Calculated properties

In6PBi4Sb (P3m1) by r²SCAN (remark: without LO-TO splitting) → highest optical phonon frequency at Γ 290 1/cm
AcTlSe2 (actinium thallium selenide) (R-3m) by GGA-PBEsol → bulk modulus B_0 38 GPa
CaLaRuNi intermetallic (Amm2) by r²SCAN → volume per atom 23.3 Å³/atom
BeCdZn2Te4 (beryllium cadmium zinc telluride) (R3m) by MACE-MPA-0 (machine-learned potential) → elastic constant C44 15.85 GPa, ν_H 0.320, longitudinal sound velocity v_l (polycrystalline) 3.676 km s⁻¹, S-wave velocity of the polycrystalline material 1.893 km s⁻¹, Debye temperature derived from elastic moduli 204.0 K
Zn2PbGeP4 (I-4) by PBE0 → volume per atom 21.9 Å³/atom
PtCl3I (C2/m), +2.4% biaxial strain in the (001) plane by PET-MAD-S 1.6+D3(BJ) (machine-learned potential) (remark: without LO-TO splitting) → highest optical phonon frequency at Γ 328 1/cm
KBaHgBi (F-43m) by HSEsol → calculated band-gap energy 1.03 eV
1T-TiSe2 (P-3m1), +2.4% uniaxial strain along [1-100] by rVV10 → volume per atom 22.7 Å³/atom; vs experimental value: unstrained TiSe2 (P-3m1): volume 21.60 Å³/atom (diffraction)
Pb7Sn3 intermetallic (C2/m), under biaxial strain of +2% in the (001) plane by GGA-PBEsol (remark: doubtful) → total energy per atom referenced to zero strain 5.851 meV per atom
Y2Na2S2TeSe (Amm2) by LDA → calculated band-gap energy 0.97 eV
SrCuYS3 (Cmcm) by MACE-MPA-0 (machine-learned potential) (remark: without LO-TO splitting) → highest optical phonon frequency at Γ 293 1/cm
MgZnO2 (magnesium zinc oxide) (Cmmm), 3 GPa by DSH → calculated minimum vertical band gap 5.347 eV; vs experimental value: MgZnO2 (alloy, P63mc): band gap 4.5 eV (film)